Computed values

At the HSE06 level, tetragonal Ru₂MnTa (space group P4/mmm) shows a volume of 15 Å³/atom.
According to PBEsol, Ruddlesden-Popper Zn₂K₃F₇ ((100) biaxial strain, ε = +1.6%) has a volume of 15 Å³/atom. Experiment gives unstrained Zn2K3F7 (I4/mmm) a volume of 14.60 Å³/atom (diffraction).
According to SCAN+rVV10, NiCuSb2 (space group P-3m1) (+1% biaxial strain in the (11-20) plane) has a volume of 18 Å³/atom. Experiment gives unstrained NiCuSb2 (P-3m1) a volume of 18.26 Å³/atom (diffraction).
According to PET-OMat-S (machine-learned potential), trigonal GaCu₂ScO₄ (space group P3̄m1) ((0001) biaxial strain, ε = +2.25%) has a volume of 13 Å³/atom.
At the LDA level, RuNO2F6 (space group Cmmm) shows a volume of 12 Å³/atom.
At the r2SCAN level, orthorhombic AlGa₂InAs₄ (space group Pmm2) ((100) biaxial strain, ε = +2.4%) shows a volume of 25 Å³/atom.
According to r2SCAN, C (space group Fd-3m) (-1.5% uniaxial strain along [110]) has a volume of 6 Å³/atom. When unstrained C (Fd-3m) is measured, the volume is 5.67 Å³/atom (diffraction).
At the PBEsol level, monoclinic In₄GaBAs₆ (space group Cm) shows a volume of 24 Å³/atom.
At the HSE06 level, AuCu (space group Pmma) shows a volume of 15 Å³/atom. As measured, AuCu (P4/mmm) has a volume of 14.39 Å³/atom (diffraction).
At the PET-OMat-S (machine-learned potential) level, rhombohedral In₂YRbF₆ (space group R3) (P = 6 GPa) shows a volume of 18 Å³/atom.
At the r2SCAN level, orthorhombic PtScMg (space group Cmcm) shows a volume of 19 Å³/atom.
According to PBEsol, tetragonal PtSnO₄ (space group I4₁md) has a volume of 11 Å³/atom.
At the r2SCAN level, cubic ZnAgAuHf (space group F4̄3m) shows a volume of 17 Å³/atom.
According to PBEsol, trigonal V₃Ta₂HfC₃ (space group P3m1) has a volume of 12 Å³/atom.
According to TM, cubic Pt₃Rh (space group Pm3̄m) has a volume of 15 Å³/atom.
At the r2SCAN+rVV10 level, tetragonal Mo₅V₃ (space group P4/mmm) (P = 12 GPa) shows a volume of 14 Å³/atom.
At the PET-OMAD-S (machine-learned potential) level, tetragonal Rh₂NbTa₅ (space group P4̄m2) shows a volume of 17 Å³/atom.
At the PBEsol level, trigonal GaIn₃N₄ (space group P3m1) shows a volume of 14 Å³/atom.
According to PET-OMAD-S (machine-learned potential), AuAsO4 (space group C2/c) (remark: doubtful: it relaxed to a cell whose proportions differ from the given one's by over 8%) has a volume of 16 Å³/atom.
At the LDA level, tetragonal SrNa₂AsF (space group P4/mmm) shows a volume of 20 Å³/atom.
According to vdW-DF2, BaSrZn2SiGe (space group P3m1) has a volume of 28 Å³/atom.
At the PET-MAD-S 1.6+D3(BJ) (machine-learned potential) level, rhombohedral In₄Se₃S (space group R3m) shows a volume of 28 Å³/atom.
At the PET-OMAD-S (machine-learned potential) level, tetragonal In₃Na (space group I4/mmm) shows a volume of 25 Å³/atom.
At the PBEsol level, tetragonal CuHg₃ (space group I4/mmm) shows a volume of 19 Å³/atom.
According to r2SCAN, α-BeO (-2.25% axial strain in the [0001] direction) has a volume of 7 Å³/atom. In the lab, unstrained BeO (P63mc) shows a volume of 6.90 Å³/atom (diffraction).
According to PET-OMat-S (machine-learned potential), monoclinic In₂Ga₂N₃As (space group Cm) has a volume of 17 Å³/atom.
At the LDA level, orthorhombic ZnPb₃STeSe₂ (space group Amm2) (remark: doubtful: it relaxed to a cell whose proportions differ from the given one's by over 8%) shows a volume of 27 Å³/atom.
According to AM05, tetragonal In₂Pt₂Ba (space group I4/mmm) has a volume of 24 Å³/atom.
According to AM05, cubic InY₃O (space group Pm3̄m) has a volume of 21 Å³/atom.
At the HSE06 level, TiIrRhIn (space group I-4m2) shows a volume of 15 Å³/atom.
According to CHGNet 0.3.0 (machine-learned potential), monoclinic SiO₂ (space group C2) has a volume of 17 Å³/atom. Experiment gives SiO2 (P3121) a volume of 12.58 Å³/atom (diffraction).
At the EAM (force field) level, TiNiPtAl (space group F-43m) (at 8 GPa) shows a volume of 14 Å³/atom.